Benchmark for Zn2InGaO5 (P63/mmc)

Lattice constant a. Calculations give 3.306 Å with DFT-PBEsol and 3.351 Å with DFT-PBE. In the lab it is 3.291 Å (single crystal, single-crystal XRD) and 3.292 Å ((1,2)-type).

Lattice constant c. Calculations give 22.71 Å with DFT-PBE and 22.41 Å with DFT-PBEsol. Measurements give 22.485 Å (single crystal, single-crystal XRD) and 22.52 Å ((1,2)-type).

Electron mass. Calculations give 0.264 m_e with GLLB-SC, 0.24 m_e with DFT (r2SCAN), 0.187 m_e with DFT-PBEsol, 0.26 m_e with HSE06 with spin-orbit coupling where it matters, over all directions, 0.193 m_e with PBE+D3(BJ) and 0.18 m_e with DFT-PBE. Measurements give 0.2 m_e (Seebeck coefficient against carrier density).

Band gap. Calculations give 1.16 eV with DFT-PBE, 3.53 eV with GW (G₀W₀@r²SCAN), 1.21 eV with DFT-PBEsol, 3.14 eV with GLLB-SC, 4.03 eV with DD-r²SCANH with spin-orbit coupling, 1.27 eV with PBE+D3(BJ), 1.01 eV with DFT (LDA), 1.82 eV with DFT (r2SCAN), 1.58 eV with RPBE, 4.48 eV with DD-RSH-CAM with spin-orbit coupling, 1.79 eV with r²SCAN+rVV10, 2.87 eV with HSE06@PBE and 3.06 eV with hybrid DFT (HSE06). In the lab it is 3.16 eV (powder, diffuse reflectance) and 3.23 eV (powder, optical gap).